Calculated properties

- NaHgBi (space group P63mc): DFT-r2SCAN V/N 28 Å³ per atom
- NaSi2N3 (space group Cmc21): DFT-HSE06 V/N 11 Å³ per atom [expt.: volume 10.59 Å³/atom (293 K, diffraction)]
- Cu2HgSiTe4 (space group P-42m): r²SCAN+rVV10 V/N 28 Å³ per atom
- V3Re3OsSi (space group R-3m, #166): DFT-r2SCAN V/N 13 Å³ per atom